Simulation summary

Zn2AuBaSi (space group I4mm) | HSE06 hybrid DFT | electronic density of states near the Fermi level (within about 0.2 eV): 0.313 states/eV per atom
ordered Sn0.5Ge0.5O2 (space group I41md) | r²SCAN+D3(BJ)-ATM | average volume per atom: 10.7 Å^3/atom
Cu2MgGeSeTe3 (space group Cm), on the lattice of MgCu2SiSeTe3 | r2SCAN meta-GGA | wavenumber of the lowest-lying optical phonon at the Brillouin zone centre (negative if imaginary): 48.13 cm⁻¹
Ta2V3Fe (space group R-3m) | DFT (PBEsol) | bulk modulus B_0: 231 GPa
In2B5N6P (space group R3m), on the lattice of Ga2B5N6P | r2SCAN meta-GGA (remark: without LO-TO splitting) | highest optical phonon frequency at Γ: 1424 cm⁻¹
W7Ta2 (space group P-3m1) | DFT (PBEsol) (remark: without LO-TO splitting) | highest optical phonon frequency at Γ: 203 cm⁻¹
Cu2Ga2Se3Te (space group C2), +3.6% shear strain between [100] and [010] | r2SCAN meta-GGA | calculated direct gap E_g,dir: 0.522 eV
Li4BaAs2 (space group R-3m) | r2SCAN meta-GGA | lattice parameter a: 4.459 Å | lattice constant c: 25.06 Å | density: 3.636 g cm⁻³ | ⟨d_NN⟩: 2.717 Å
orthorhombic WO3 (space group Pbcn), at 12 GPa | DFT (PBEsol) | average volume per atom: 11.7 Å^3/atom; vs experiment: WO3 (P21/c) at ambient pressure: volume 13.22 Å³/atom (diffraction)
AuAsSe4 (space group P-1) | r²SCAN+D3(BJ) | average volume per atom: 29.2 Å^3/atom
AlCdSbSe (space group R3m) | MS2 | ΔH_f: -0.44 eV/atom
skippenite (Bi2Se2Te) (space group R-3m) | GFN1-xTB (tight binding) | average volume per atom: 27.3 Å^3/atom; vs experiment: volume 29.43 Å³/atom (diffraction)
Sn2ZrS2Se4 (space group C2/m), at 1 GPa | r²SCAN+D3(BJ) | lattice parameter a: 13.86 Å | b: 3.741 Å | lattice constant c: 8.714 Å | density: 5.362 g cm⁻³ | ⟨d_NN⟩: 2.632 Å | minimum first-shell coordination distance d_min of Zr: 2.684 Å
Mn2InGa2 (space group Cmmm) | HSE06 hybrid DFT (remark: not the ground state; doubtful: it relaxed to a cell whose proportions differ from the given one's by over 8%) | magnetic moment per atom: 1.64 Bohr magnetons per atom
ZnCdMg2Te4 (space group R3m) | DFT (PBEsol) | wavenumber of the lowest-lying optical phonon at the Brillouin zone centre (negative if imaginary): 23.31 cm⁻¹
ZnCr2 (space group I4/mmm), on the lattice of Cr2Al | r2SCAN meta-GGA | electronic density of states near the Fermi level (within about 0.2 eV): 0.745 states/eV per atom | average Fermi velocity: 2.336 10⁵ m/s
InGa3N4 (space group P-4m2), +1.5% uniaxial strain along [100] | GFN1-xTB (tight binding) | ΔE vs. the undeformed cell: 1.219 meV/atom | uniaxial stress (+ tensile, − compressive): 1.850 GPa
LaYGaAl (space group F-43m) | HSE06 hybrid DFT | calculated band gap E_g: 0.00 eV
Al4CuNi2Co (space group Pmmm) | DFT (PBEsol) | average volume per atom: 11.9 Å^3/atom
ordered Cs0.4Li0.6At (space group C2/m), +3.6% biaxial strain in the (100) plane, other dimensions held | PET-MAD-S 1.6 (machine-learned potential) (remark: doubtful: it relaxed to a cell whose proportions differ from the given one's by over 8%) | wavenumber of the lowest-lying optical phonon at the Brillouin zone centre (negative if imaginary): 17.74 cm⁻¹
ordered Sn0.5Ge0.5 (space group Imm2) | HSE06 hybrid DFT | average volume per atom: 28.8 Å^3/atom
SrNa2GeCl6 (space group R3), on the lattice of Ag2SrGeCl6 | r2SCAN meta-GGA | wavenumber of the lowest-lying optical phonon at the Brillouin zone centre (negative if imaginary): 71.59 cm⁻¹ | direction-averaged optical dielectric constant: 3.036 | directionally averaged long-wavelength refractive index: 1.742 | n_e − n_o: -0.003
Au2CdSiTe4 (space group I-42m) | HSE06 hybrid DFT | calculated band gap E_g: 0.31 eV
BiCaN (space group Pmmn) | HSE06 hybrid DFT | Voigt–Reuss–Hill shear modulus: 24.17 GPa | VRH Young's modulus: 62.94 GPa | ν (Hill average): 0.302 | longitudinal wave velocity of the polycrystalline aggregate: 3.574 km/s | speed of sound (shear waves, polycrystal): 1.904 km/s | Debye temperature from elastic wave velocities: 226.6 K